| crystal | space group | theory | result | lab value |
|---|---|---|---|---|
| SrMg3SiN4 | #88 | Boltzmann equation in r2SCAN | share of the lattice thermal conductivity that is tunnelling between modes at 300 K by the Boltzmann equation in r2SCAN 23.76 %; ratio of the best direction's lattice thermal conductivity to the worst's at 300 K by the Boltzmann equation in r2SCAN 1.00; lattice thermal conductivity in its worst direction at 300 K by the Boltzmann equation in r2SCAN 3.53 W/(m K); mean width of the phonons, as a share of their frequency, at 300 K by the Boltzmann equation in r2SCAN 1.44 %; mean lattice thermal conductivity at 300 K by the Boltzmann equation in r2SCAN 3.54 W/(m K); mean lattice thermal conductivity in r2SCAN at 300 K in grains of 20 nm 1.91 W/(m K) | - |
| rock-salt magnesium selenide | - | Boltzmann equation in r2SCAN | share of the lattice thermal conductivity that is tunnelling between modes at 300 K by the Boltzmann equation in r2SCAN 1.02 %; ratio of the best direction's lattice thermal conductivity to the worst's at 300 K by the Boltzmann equation in r2SCAN 1.00; lattice thermal conductivity in its worst direction at 300 K by the Boltzmann equation in r2SCAN 10.65 W/(m K); mean width of the phonons, as a share of their frequency, in r2SCAN at 300 K 3.2 %; mean lattice thermal conductivity at 300 K by the Boltzmann equation in r2SCAN 10.65 W/(m K) | - |
| 4H-zinc monosulfide | - | Boltzmann equation in r2SCAN | share of the lattice thermal conductivity that is tunnelling between modes at 300 K by the Boltzmann equation in r2SCAN 0.52 %; ratio of the best direction's lattice thermal conductivity to the worst's at 300 K by the Boltzmann equation in r2SCAN 1.05; lattice thermal conductivity in its worst direction at 300 K by the Boltzmann equation in r2SCAN 29.92 W/(m K); mean width of the phonons, as a share of their frequency, at 300 K by the Boltzmann equation in r2SCAN 1.83 %; mean lattice thermal conductivity at 300 K by the Boltzmann equation in r2SCAN 30.88 W/(m K) | ZnS (phase not stated): thermal conductivity 27.2 W/(m K) (293 K) |
| Ba3Hf2O7 | I4/mmm | Boltzmann equation in r2SCAN | share of the lattice thermal conductivity that is tunnelling between modes at 300 K by the Boltzmann equation in r2SCAN 9.00 %; ratio of the best direction's lattice thermal conductivity to the worst's at 300 K by the Boltzmann equation in r2SCAN 1.90; lattice thermal conductivity in its worst direction at 300 K by the Boltzmann equation in r2SCAN 2.70 W/(m K); mean width of the phonons, as a share of their frequency, at 300 K by the Boltzmann equation in r2SCAN 2.79 %; mean lattice thermal conductivity in r2SCAN at 300 K 4.3 W/(m K) | - |
| zinc-blende cadmium monosulfide | - | Boltzmann equation in r2SCAN+rVV10 | share of the lattice thermal conductivity that is tunnelling between modes at 300 K by the Boltzmann equation in r2SCAN 0.63 %; ratio of the best direction's lattice thermal conductivity to the worst's at 300 K by the Boltzmann equation in r2SCAN 1.00; lattice thermal conductivity in its worst direction at 300 K by the Boltzmann equation in r2SCAN 12.83 W/(m K); mean width of the phonons, as a share of their frequency, at 300 K by the Boltzmann equation in r2SCAN 0.92 %; mean lattice thermal conductivity at 300 K by the Boltzmann equation in r2SCAN 12.83 W/(m K) | CdS (P63mc): thermal conductivity 20 W/(m K) (283 K, handbook value) |
| Y6WO12 | #148 | Boltzmann equation in r2SCAN | share of the lattice thermal conductivity that is tunnelling between modes at 300 K by the Boltzmann equation in r2SCAN 11.80 %; ratio of the best direction's lattice thermal conductivity to the worst's at 300 K by the Boltzmann equation in r2SCAN 1.32; lattice thermal conductivity in its worst direction at 300 K by the Boltzmann equation in r2SCAN 4.09 W/(m K); mean width of the phonons, as a share of their frequency, at 300 K by the Boltzmann equation in r2SCAN 2.47 %; mean lattice thermal conductivity in r2SCAN at 300 K 4.53 W/(m K) | - |
| ordered GaSb0.5P0.5 | #122 | Boltzmann equation in r2SCAN+rVV10 | share of the lattice thermal conductivity that is tunnelling between modes at 300 K by the Boltzmann equation in r2SCAN 1.00 %; ratio of the best direction's lattice thermal conductivity to the worst's at 300 K by the Boltzmann equation in r2SCAN 1.13; lattice thermal conductivity in its worst direction at 300 K by the Boltzmann equation in r2SCAN 25.09 W/(m K); mean width of the phonons, as a share of their frequency, at 300 K by the Boltzmann equation in r2SCAN 0.50 %; mean lattice thermal conductivity in r2SCAN with dispersion forces at 300 K 27.2 W/(m K) | - |
| orthorhombic ZnGeN2 | Pna21 | Boltzmann equation in r2SCAN | share of the lattice thermal conductivity that is tunnelling between modes at 300 K by the Boltzmann equation in r2SCAN 0.32 %; ratio of the best direction's lattice thermal conductivity to the worst's at 300 K by the Boltzmann equation in r2SCAN 1.07; lattice thermal conductivity in its worst direction at 300 K by the Boltzmann equation in r2SCAN 61.88 W/(m K); mean width of the phonons, as a share of their frequency, at 300 K by the Boltzmann equation in r2SCAN 0.73 %; mean lattice thermal conductivity in r2SCAN at 300 K 64.0 W/(m K) | - |